arsenic telluride (As2Te3) (space group R-3c, #167) | DFT-r2SCAN | atomic volume: 30 Å³ per atom [experiment: As2Te3 (C2/m): volume 28.45 Å³/atom (diffraction)]
CeYNi2Bi2 (space group P-4m2, #115) | DFT-PBEsol | theoretical density: 9.463 g/cc | average distance from each atom to its closest neighbor: 2.787 Å | unit cell dimension a: 4.561 Å | lattice constant c: 6.447 Å | mean bond length between the Y site and its 4 nearest neighbours: 2.811 Å
Hf2PtNiGe2 (space group R3m, #160) | MACE-MPA-0 (machine-learned potential) | E_f: -0.8 eV atom⁻¹
HfZrNbSb (space group I4/mmm, #139) | DFT-PBEsol | elastic stiffness c33: 231.3 GPa | elastic stiffness c44: 69.74 GPa | ν (Hill average): 0.281 | polycrystalline longitudinal sound velocity: 4.745 km/s | shear sound speed (polycrystalline): 2.618 km/s | Debye characteristic temperature from elastic data: 318.7 K
BaSrRhGe (space group R3m, #160), (0001) in-plane biaxial strain of -3% | DFT-r2SCAN (remark: doubtful) | mean Fermi speed: 2.686 10⁵ m/s
HfZrSnSe6 (space group P3m1, #156), under an applied pressure of 1.5 GPa | DFT-PBEsol | atomic volume: 24 Å³ per atom
alpha-sodium monouranate, +1.5% shear, axes [010] and [100] | DFT-HSE06 | calculated direct band gap: 3.892 eV | hole effective mass (harmonic mean over directions): 3.199 m₀
BaGa (space group P-1) | SevenNet-0 (machine-learned potential) | Hill-averaged shear modulus GH: 6.48 GPa | polycrystalline Young's modulus (Hill): 17.54 GPa | ν (Hill average): 0.354 | polycrystalline longitudinal sound velocity: 2.412 km/s | shear sound speed (polycrystalline): 1.145 km/s | Debye characteristic temperature from elastic data: 117.5 K
Pd2Au5AgHg (space group P-1, #2), ordered, space group P-1, 100% unlike pairs | DFT (LDA) (remark: doubtful: it includes the strain energy of another functional's geometry) | E_f: -0.1 eV atom⁻¹
calcium orthovanadate (Ca3V2O8) (space group C2, #5) | DFT-PBEsol | theoretical density: 3.561 g/cc | average distance from each atom to its closest neighbor: 1.844 Å | unit cell dimension a: 9.613 Å | lattice parameter b: 5.416 Å | lattice constant c: 6.993 Å | β (conventional cell): 116.3 ° [experiment: Ca3V2O8 (II, trigonal, R3c): density 3.172 g/cm³]
CsGdSeS (space group P2/m) | LDA+U+SOC | magnetization M: 1.7 μ_B/atom
In2Si2O7 (space group Fd-3m), +1.8% shear strain between [001] and [110] | DFT-PBEsol | energy difference ΔE with respect to the unstrained lattice: 0.806 meV per atom | shearing stress (τ): 1.495 GPa
Si5CSn4 (space group R3m) | PET-OMAD-S (machine-learned potential) (remark: without LO-TO splitting) | highest Γ-point phonon frequency: 543 cm⁻¹
strontium cobalt tungstate (Sr2CoWO6) (space group Fm-3m, #225), (001) in-plane biaxial strain of +0.8% | DFT-PBEsol | magnetization M: 0.3 μ_B/atom
Ga4AlP2As3 (space group Imm2, #44), (010) in-plane biaxial strain of +2.4% | DFT-r2SCAN | onset energy of strong light absorption (abs. coeff. 10/μm): 2.335 eV | reflectivity at 589 nm: 34.47 % | refractive index at 589 nm: 3.824 | extinction coefficient κ (λ = 589 nm): 0.267 | refractive index at 193 nm: 1.357 | extinction coefficient κ (λ = 193 nm): 2.730
plutonium dodecaboride (PuB12) (space group Fm-3m, #225) | DFT-r2SCAN (remark: without LO-TO splitting) | highest Γ-point phonon frequency: 1033 cm⁻¹
LiNbIrAl (space group P-42m), +1.6% biaxial strain in the (100) plane | DFT-HSE06 | atomic volume: 15 Å³ per atom
C2H6Hg (space group P21/c, #14), under an applied pressure of 1.5 GPa | r2SCAN+D3(BJ) (remark: doubtful) | lattice parameter b: 7.674 Å
CHCl3 (space group P63), at 3 GPa | HSE06+D3 | unit cell dimension a: 5.713 Å | lattice constant c: 6.202 Å | theoretical density: 2.262 g/cc | average distance from each atom to its closest neighbor: 1.480 Å | average first-shell bond length around the Cl site: 1.745 Å
Ge5Si4C (space group Imm2) | DFT (LDA) (remark: doubtful: it includes the strain energy of another functional's geometry) | E_f: 0.2 eV atom⁻¹
Be2GeSiAs4 (space group Ama2) | PET-OMAD-S (machine-learned potential) | atomic volume: 19 Å³ per atom
Fe5Si (space group P4/mmm) | DFT-r2SCAN | elastic stiffness c13: 125.2 GPa | elastic stiffness c33: 319.7 GPa | elastic stiffness c44: 96.18 GPa | largest on-site spin moment: 2.806 μ_B | ν (Hill average): 0.312
Al2GeS (space group I-42d, #122) | B1WC | calculated band gap: 1.9 eV
C6H4BrPO2 (space group P1, #1), under an applied pressure of 2 GPa | PBEsol+D3(BJ) | calculated direct band gap: 2.865 eV